DFT results

MACE-MPA-0 (machine-learned potential) gives RhNb₃ [Pm3̄n] ((111)-plane biaxial strain: +2%) a strain energy per atom of 11.31 meV/atom and a ⟨σ_∥⟩ (tension positive) of 5.128 GPa.
r²SCAN+D3(BJ) gives GeAsSe [Pnna] a lattice parameter a of 5.082 Å, a b of 10.18 Å, a lattice parameter c of 11.91 Å, a density of 4.883 g/cm3, a mean nearest-neighbor separation of 2.391 Å and a shortest Se–neighbor distance in the first coordination shell of 2.355 Å. Measurements on it find a = 5.062, b = 10.117, c = 11.687 Å (diffraction, on the paper's own axes) and a density of 5.03 g/cm³ (X-ray density, X-ray diffraction).